When Ti9O2N4 (space group P-3c1) is calculated with r2SCAN, the volume is 11.1 Å³/atom. We ran r2SCAN+rVV10 on valentinite (Sb<sub>2</sub>O<sub>3</sub>) and found that its bulk modulus is 33 GPa. Experimentally, it has a bulk modulus of 27 GPa (powder, high-pressure X-ray diffraction). When Hf<sub>2</sub>TiVTe<sub>2</sub> (space group P4mm) is calculated with r2SCAN+D4, the volume is 22.9 Å³/atom. When K<sub>3</sub>Pd<sub>8</sub>Hg (space group P6<sub>3</sub>/mmc) is calculated with r2SCAN, the bulk modulus is 80 GPa. When NaIn<sub>7</sub>Sb<sub>7</sub> (space group P-3m1) is calculated with r2SCAN+rVV10, the net moment is 0.00 μB/atom. When La<sub>27</sub>As<sub>26</sub>I (space group Pm-3m) is calculated with r2SCAN+rVV10, the volume is 26.0 Å³/atom. We ran r2SCAN+rVV10 on Cd<sub>14</sub>SnSe<sub>16</sub> (space group Cm) and found that its volume is 28.4 Å³/atom. We ran r2SCAN on Hf<sub>3</sub>N<sub>4</sub> (space group Pnma) and found that its density is 11.83 g/cm³ and its cohesive energy is 7.31 eV/atom. As measured, Hf3N4 (cubic (c-Hf3N4), I-43d) has a density of 13.06 g/cm³. We ran the study of a defect (r2SCAN, against HSE06's band edges) on a vacant oxygen site in Li<sub>6</sub>Pb<sub>2</sub>O<sub>7</sub> (space group P-1) and found that its mid-gap formation energy of an O vacancy at the oxygen-poor limit is 0.31 eV. When AgGaV<sub>2</sub>O<sub>7</sub>(0 1 0) surface (space group P2<sub>1</sub>/c) (slab: large) is calculated with the study of adsorption in HSE06 (starting from r2SCAN's structures), the adsorption energy of OH by HSE06 is 1.96 eV. When 2H-LiTaS2 (space group P63/mmc) is calculated with r2SCAN, the density is 6.64 g/cm³, the energy above competing phases is 40 meV/atom and the cohesive energy is 5.24 eV/atom. When marcasite-type RuAs2 (space group Pnnm) is calculated with HSE06, the energy of formation is -0.59 eV/atom. When K<sub>2</sub>Nb<sub>3</sub>O<sub>6</sub> (space group P6<sub>3</sub>/mcm) is calculated with r2SCAN, the density is 5.00 g/cm³, the energy above competing phases is -2 meV/atom, the cohesive energy is 5.98 eV/atom and the states at Fermi level is 0.16 per eV per atom. When LaSb<sub>3</sub>Se<sub>6</sub>(1 0 -1) surface (space group P2<sub>1</sub>/m) is calculated with r2SCAN (remark: on (10−1), next to Sb and Se), the barrier to splitting gaseous H2 in r2SCAN is 1.09 eV, the energy of H2's fragments side by side in r2SCAN is 0.89 eV and the transition-state energy for splitting H2 in r2SCAN is 1.09 eV. When AlAsO4 (space group R-3) is calculated with G0W0@r2SCAN, the calculated band gap by G0W0 is 5.38 eV. When Ta<sub>3</sub>VP<sub>4</sub> (space group Pmm2) is calculated with r2SCAN, the bulk modulus is 205 GPa.